Experiment gives SnO2 (P42/mnm) a volume of 11.91 Å³/atom (diffraction). At the HSE06 level, tin dioxide (Pbcn) shows an average volume per atom of 11.9 Å³/atom.
At the PBEsol level, ordered Ta0.25Nb0.75C (Cmmm) shows an average volume per atom of 11.0 Å³/atom.
According to HSE06+D3, Al2GeTe (I-42d) has an average volume per atom of 25.7 Å³/atom.
According to r2SCAN, Ag2MgGeTe4 (I-42m) has an average volume per atom of 32.0 Å³/atom.